{"compound": "cubic CoSe2", "method": "LAK", "longitudinal sound speed [km s⁻¹]": 4.41, "speed of sound (shear) [km s⁻¹]": 2.62, "Debye temperature [K]": 315, "experiment": "Debye temperature = 345 K (calorimetric, low-temperature specific heat)"}
{"compound": "β-brass (CuZn)", "space_group": "Pm-3m, No. 221", "method": "rVV10", "longitudinal sound speed [km s⁻¹]": 4.38, "speed of sound (shear) [km s⁻¹]": 1.97, "Debye temperature [K]": 247, "experiment": "Debye temperature = 299 K"}